1. MgZn2Te3 (space group Cc), (010) surface: band alignment in G0W0 (on r²SCAN's bands) E$_{vac}$ − E$_{VBM}$ at the G0W0 level 6.56 eV, EA (G0W0) 3.64 eV, E$_{v}$(CdTe) − E$_{v}$ (G0W0, lowest-energy facet) 0.27 eV, limiting energy barrier from CdTe calculated with one-shot GW 0.27 eV, E$_{CBM}$ − E$_{CBM}$(CdTe) for the most stable facet in G₀W₀ 0.85 eV
2. NdRh₂P₂ (space group P4/nmm, No. 129), (101) surface: DFT (r2SCAN) work function φ 2.97 eV
3. CdZnSe$_{2}$ (space group #115): HSEsol calculated energy gap 1.74 eV; vs experiment: CdZnSe2 (alloy, F-43m): band gap 2.1 eV (experimental value quoted from Adachi's 2009 compilation)
4. Ba2CaUO6 (space group P21/c), (010) surface: DFT (r2SCAN) surface energy σ 1.01 J/m2